First-principles data

rocksalt rubidium chloride (Fm-3m, #225); GW (G0W0@LDA); calculated band gap 7.83 eV [experiment: band gap = 8.3 eV]
δ-titanium hydride (Fm-3m, #225), under 4.5 GPa pressure; r2SCAN; volume 6.9 Å³ per atom [experiment: TiH2 (Fm-3m) at ambient pressure: volume = 7.25 Å³/atom (diffraction)]
CuAl (P-6m2, #187); PET-OMat-S (machine-learned potential); formation energy -0.15 eV per atom [experiment: CuAl (η2, C2/m): formation enthalpy = -39.9 kJ/mol]
InGaN2 (P3m1, #156), (0001) in-plane biaxial strain of -2%; PBE; volume 13.5 Å³ per atom
ZrScN2 (P4/mmm), 1 + 1 superlattice; r2SCAN; volume 11.7 Å³ per atom
VAlB (Cmcm, #63); rev-vdW-DF2; density of states within about 0.2 eV of the Fermi level 0.635 states/eV per atom
sphalerite-type cadmium telluride, under biaxial strain of +1.5% in the (001) plane, other dimensions fixed; PBEsol; hole mass (harmonic mean over directions) 0.123 m_e; energy relative to the unstrained cell 3.557 meV/atom; mean in-plane stress, positive in tension 1.241 GPa [experiment: unstrained CdTe (zincblende, F-43m): hole mass = 0.75 m_e (300 K)]
Nb2C (diniobium carbide) (P-3m1, #164); PBEsol; density of states within about 0.4 eV of the Fermi level 0.507 states/eV per atom; Drude plasma energy (mean over directions) 3.191 eV; Drude plasma energy (in the basal plane) 3.165 eV; Drude plasma energy (along c) 3.242 eV; resistivity times mean free path, ρλ (mean over directions) 19.42 10⁻¹⁶ Ω m²; resistivity times mean free path, ρλ (in the basal plane) 19.36 10⁻¹⁶ Ω m²
L12 ScIn3; PET-OMAD-S (machine-learned potential) (remark: without LO-TO splitting); highest zone-center phonon frequency 185 cm⁻¹
KTiS2 (P-3m1, #164); WC; lowest optical phonon at the zone centre (negative if imaginary) 116.6 cm⁻¹
TiSb2 (I4/mcm); MACE-MPA-0 (machine-learned potential); volume 21.5 Å³ per atom [experiment: volume = 21.51 Å³/atom (293 K, diffraction)]
Ta2Mo2CN (I-4m2, #119); PBEsol; formation energy -0.51 eV per atom